In the lab, Sr2CuO3 (orthorhombic, linear Cu-O chains, Immm) shows a = 12.709, b = 3.914, c = 3.499 Å (powder X-ray diffraction, on the paper's own axes). According to r2SCAN meta-GGA, distrontium cuprate (Sr$_{2}$CuO$_{3}$) [Immm, No. 71] (+1.5% isotropic strain within the (100) plane) has an a-axis length of 3.484 Å, a lattice constant b of 3.993 Å, a unit-cell edge length c of 12.81 Å, a mass density of 5.343 g/cm3, a nearest-neighbor distance averaged over all atoms of 2.165 Å and a distance from strontium to the closest atom in its first coordination shell of 2.561 Å. According to MACE-MPA-0 (machine-learned potential), Ni4Cu3 [I4/mmm] (-0.75% biaxial strain in the (001) plane) has a mean atomic volume of 11 A^3/atom. At the MACE-MPA-0 (machine-learned potential) level, VPdSi [Pnma, No. 62] (remark: without LO-TO splitting) shows a maximum zone-center phonon frequency (no LO-TO splitting) of 358 cm^-1. According to DFT (PBEsol), orthorhombic ScMn2B6 [Immm] (constrained to the YMn2B6 lattice) has a density of states within about 0.2 eV of the Fermi energy of 0.434 states/eV per atom, a degree of spin polarisation around E$_{F}$ of 12.88 % and a maximum local spin moment of 0.582 μB. At the HSE06 hybrid DFT level, VCrC [P$\bar{3}$1m, No. 162] (keeping the VCrN lattice) shows a density of states within about 0.4 eV of the Fermi energy of 0.418 states/eV per atom. According to DFT-LDA, nickel germanide (NiGe) [F$\bar{4}$3m, No. 216] has a density of states within about 0.2 eV of the Fermi energy of 0.504 states/eV per atom, an average Fermi velocity of 8.104 10⁵ m/s and an energy per atom referenced to the P213 structure of 532.2 meV per atom. At the rVV10 level, C6Al2Cl10N2S4 [P-1] (at 0.5 GPa) (remark: doubtful) shows an effective mass of electrons of 1.72 m0. According to DFT (PBEsol), Hg$_{2}$Cd$_{6}$S$_{7}$Se [P3m1, No. 156] (+1% isotropic strain within the (11$\bar{2}$0) plane) has a strain energy E$_{s}$ of 1.217 meV per atom and an average in-plane stress (tensile positive) of 0.788 GPa. According to r2SCAN meta-GGA, Y$_{5}$Si$_{2}$O$_{12}$ [C2/m, No. 12] has a mean atomic volume of 12 A^3/atom. According to EAM (force field), Mg2ZrAu [I4/mmm] (remark: doubtful: it relaxed to a cell whose proportions differ from the given one's by over 8%) has a bulk modulus of 93 GPa. At the r2SCAN meta-GGA level, YRuIr [Imma, No. 74] shows a mean atomic volume of 18 A^3/atom. At the SevenNet-0 (machine-learned potential) level, Hf$_{2}$CrIr [P4/mmm, No. 123] shows a bulk modulus of 180 GPa. At the HSE06+D3(BJ) level, PtNO$_{2}$F$_{6}$ [Cmmm, No. 65] (+1.6% strain along the [010] axis, no transverse cell relaxation) shows a magnetization M of 0.1 Bohr magnetons per atom. At the r2SCAN meta-GGA level, Mn$_{4}$C [Pm$\bar{3}$m, No. 221] (keeping the Mn$_{4}$N lattice) (remark: doubtful) shows a magnetization M of 2.6 Bohr magnetons per atom. At the SevenNet-l3i5 (machine-learned potential) level, Sc2Hf2O7 [Fd-3m] shows a minimum optical phonon frequency ω$_{min}$ at the Γ point (imaginary modes negative) of -156.3 cm^-1. According to PET-OMat-S (machine-learned potential), RhPt$_{5}$Cu$_{4}$ [P4/mmm, No. 123] has a bulk modulus of 194 GPa. At the mBJ level, CdBAsO$_{5}$ [P3$_{1}$21, No. 152] shows an effective mass of electrons of 0.45 m0. According to DFT (PBEsol), LuPt$_{2}$Al [Fm$\bar{3}$m, No. 225] has an enthalpy of formation of -1.0 eV atom⁻¹. In the lab, C9H8BrNO2 (P-1) shows a volume of 11.08 Å³/atom (296 K, diffraction). According to HSE06+D3, C$_{9}$H$_{8}$BrNO$_{2}$ [P$\bar{1}$, No. 2] has a mean atomic volume of 11 A^3/atom. According to HSE06 hybrid DFT, Sr$_{2}$Pd$_{3}$ZnGa$_{4}$ [P$\bar{4}$m2, No. 115] has an enthalpy of formation of -0.7 eV atom⁻¹. According to SevenNet-0 (machine-learned potential), Ba$_{2}$CaTaS$_{6}$ [C2/m, No. 12] has an enthalpy of formation of -1.6 eV atom⁻¹. According to DFT (PBEsol), CsHg$_{2}$InTe$_{4}$ [I222, No. 23] (remark: without LO-TO splitting) has a maximum zone-center phonon frequency (no LO-TO splitting) of 192 cm^-1. According to DFT (PBEsol), Cs$_{2}$CoSeSF [Cm, No. 8] (remark: doubtful: it relaxed to a cell whose proportions differ from the given one's by over 8%) has a bulk modulus of 52 GPa. In experiments on Mn2CoSn (F-43m) at ambient pressure, the saturation moment per atom is 0.745 μB (polycrystal, 5 K, SQUID). At the r2SCAN meta-GGA level, Mn$_{2}$CoSn [F$\bar{4}$3m, No. 216] (external pressure of 20 GPa) shows a magnetization M of 2.1 Bohr magnetons per atom. According to HSE06 hybrid DFT, VSiSe [P4/nmm, No. 129] (remark: doubtful: it includes the strain energy of another functional's geometry) has an enthalpy of formation of -0.5 eV atom⁻¹. At the r²SCAN+D3(BJ) level, Sn2Zr2S7Se [P3m1] shows an effective mass of electrons of 0.68 m0. According to HSE06 hybrid DFT, C$_{2}$BiO$_{3}$ [C2/m, No. 12] has a calculated band gap E$_{g}$ of 3.4 eV. According to r²SCAN+D3(BJ), C$_{3}$H$_{6}$N$_{8}$ [P$\bar{1}$, No. 2] (+1% isotropic strain within the (001) plane) has a largest C–ligand distance in the first coordination shell of 1.388 Å and a lattice strain perpendicular to the (001) planes of -0.464 %. At the PBEsol+DMFT level, AuCu$_{2}$GaS$_{4}$ [C2, No. 5] shows a calculated band gap E$_{g}$ of 0.0 eV. According to SevenNet-l3i5 (machine-learned potential), LiYbAg$_{2}$Sb$_{2}$ [P$\bar{3}$m1, No. 164] (-3% isotropic strain within the (0001) plane) has a strain energy E$_{s}$ of 11.46 meV per atom and an average in-plane stress (tensile positive) of -2.699 GPa. According to SevenNet-l3i5 (machine-learned potential), ZrCo$_{5}$ [F$\bar{4}$3m, No. 216] (under uniaxial strain of -2.4% in the [111] direction) has a strain energy E$_{s}$ of 4.268 meV per atom and a uniaxial stress σ (positive in tension) of -4.578 GPa. According to WC, NaCl-type mercuric oxide (remark: doubtful: it includes the strain energy of another functional's geometry) has an energy per atom referenced to the Pnma structure of 140.1 meV per atom.